Simulation summary

Q: What does rev-vdW-DF2 give for AlGeTe in No. 166 (remark: without LO-TO splitting)?
A: The ω_max(Γ) is 392 cm^-1.

Task: estimate the r²SCAN+D3(BJ)-ATM result for F₆LiSb in No. 225 (remark: without LO-TO splitting).
Answer: ω_max(Γ) 670 cm^-1

Task: estimate the BLYP result for SrCuO2 in P4/mmm (on the lattice of CaCuO2) (remark: without LO-TO splitting).
Answer: ω_max(Γ) 523 cm^-1
Measurements on unstrained SrCuO2 (Cmcm) find a highest zone-centre phonon of 580 cm⁻¹ (single crystal, polarized far-infrared reflectivity fit).

Task: estimate the DFT (r2SCAN) result for Mg2Hf2AsP3 in Pm (at 1.5 GPa) (remark: without LO-TO splitting).
Answer: ω_max(Γ) 339 cm^-1

Task: estimate the DFT (r2SCAN) result for antiperovskite InLa₃O (remark: without LO-TO splitting).
Answer: ω_max(Γ) 331 cm^-1

Task: estimate the HSEsol result for O₈SeTe₃ in No. 5 (P = 8 GPa) (remark: without LO-TO splitting).
Answer: ω_max(Γ) 860 cm^-1

Q: What does DFT-PBEsol give for BiPSc₂ in No. 194 (+1.5% (11-20) biaxial strain) (remark: without LO-TO splitting)?
A: The ω_max(Γ) is 347 cm^-1.

Q: What does hybrid DFT (HSE06) give for InAl4P5 in I-4 (remark: without LO-TO splitting)?
A: The ω_max(Γ) is 444 cm^-1.

Q: What does PET-OMat-S (machine-learned potential) give for BiLiSr in No. 187 (remark: without LO-TO splitting)?
A: The ω_max(Γ) is 349 cm^-1.

Task: estimate the DFT-PBEsol result for CaCu₄P₂ in No. 166 (remark: without LO-TO splitting).
Answer: ω_max(Γ) 290 cm^-1

Q: What does r²SCAN+rVV10 give for 3R-MoTe₂ (remark: without LO-TO splitting)?
A: The ω_max(Γ) is 289 cm^-1.
As measured, MoTe2 (P63/mmc) has a highest zone-centre phonon of 290 cm⁻¹ (micro-Raman).

Q: What does DFT-PBEsol give for I₄Li₂Mg in No. 65 (constrained to the Li₂CdI₄ lattice) (remark: without LO-TO splitting)?
A: The ω_max(Γ) is 293 cm^-1.

Task: estimate the AM05 result for Bi₄GeMg₂Si in No. 82 (remark: without LO-TO splitting).
Answer: ω_max(Γ) 294 cm^-1

Task: estimate the DFT-PBEsol result for Cl₆MoNa in No. 148 (remark: without LO-TO splitting).
Answer: ω_max(Γ) 360 cm^-1

Task: estimate the HSEsol result for Hf₃IrZr₂ in No. 166 (remark: without LO-TO splitting).
Answer: ω_max(Γ) 214 cm^-1

Task: estimate the GFN1-xTB (tight binding) result for AlAsB₃P₃ in No. 38 (P = 1.5 GPa) (remark: without LO-TO splitting).
Answer: ω_max(Γ) 710 cm^-1

Task: estimate the PET-OMat-S (machine-learned potential) result for Ta2CrMn2Co in C2/m (remark: without LO-TO splitting).
Answer: ω_max(Γ) 334 cm^-1

Q: What does DFT (r2SCAN) give for PbS₂Sn in No. 12 (remark: without LO-TO splitting)?
A: The ω_max(Γ) is 232 cm^-1.

Q: What does DFT-PBEsol give for CoCsS₂ in No. 71 (-3.6% [001] uniaxial strain, lateral dimensions fixed) (remark: without LO-TO splitting)?
A: The ω_max(Γ) is 427 cm^-1.

Task: estimate the DFT-PBEsol result for AlInSe₃TeZn in No. 1 (remark: without LO-TO splitting).
Answer: ω_max(Γ) 349 cm^-1

Task: estimate the hybrid DFT (HSE06) result for Al₄N₃P in No. 25 (remark: without LO-TO splitting).
Answer: ω_max(Γ) 707 cm^-1

Q: What does hybrid DFT (HSE06) give for ordered Si₀.₂₅Ge₀.₇₅O₂ in No. 81 (-2.4% (001) biaxial strain) (remark: without LO-TO splitting)?
A: The ω_max(Γ) is 1069 cm^-1.

Task: estimate the DFT (LDA) result for tetragonal GeO₂ (-2.25% (110) biaxial strain) (remark: without LO-TO splitting).
Answer: ω_max(Γ) 898 cm^-1
Experiment gives unstrained GeO2 (rutile-type, P42/mnm) a highest zone-centre phonon of 873 cm⁻¹ (300 K, micro-Raman spectroscopy).

Q: What does DFT (LDA) give for F₆PbW in No. 225 (remark: without LO-TO splitting)?
A: The ω_max(Γ) is 635 cm^-1.

Q: What does PET-OMAD-S (machine-learned potential) give for Cl₄HgPbTl₂ in No. 12 (remark: without LO-TO splitting)?
A: The ω_max(Γ) is 192 cm^-1.

Q: What does DFT (r2SCAN) give for Cd4S3Te in Cm (-1% uniaxial strain along [100]) (remark: without LO-TO splitting)?
A: The ω_max(Γ) is 279 cm^-1.

Task: estimate the DFT-PBEsol result for Ag₂GeSeTe₂ in No. 36 (remark: without LO-TO splitting).
Answer: ω_max(Γ) 232 cm^-1

Q: What does hybrid DFT (HSE06) give for CoIrNb in No. 194 (P = 4 GPa) (remark: without LO-TO splitting)?
A: The ω_max(Γ) is 251 cm^-1.

Q: What does PET-OMAD-S (machine-learned potential) give for YCu3P2 in P-3m1 (remark: without LO-TO splitting)?
A: The ω_max(Γ) is 296 cm^-1.

Q: What does SevenNet-l3i5 (machine-learned potential) give for BaF₆W in No. 225 (+2% [001] uniaxial strain, lateral dimensions fixed) (remark: without LO-TO splitting)?
A: The ω_max(Γ) is 585 cm^-1.

Task: estimate the MACE-MPA-0 (machine-learned potential) result for Sc3AlO6 in R-3 (remark: without LO-TO splitting).
Answer: ω_max(Γ) 644 cm^-1

Task: estimate the DFT-PBEsol result for Bi2O2S in Pnnm (+1% uniaxial strain along [001], other dimensions held) (remark: doubtful: this method may have relaxed the cell to another structure than the given one; without LO-TO splitting).
Answer: ω_max(Γ) 513 cm^-1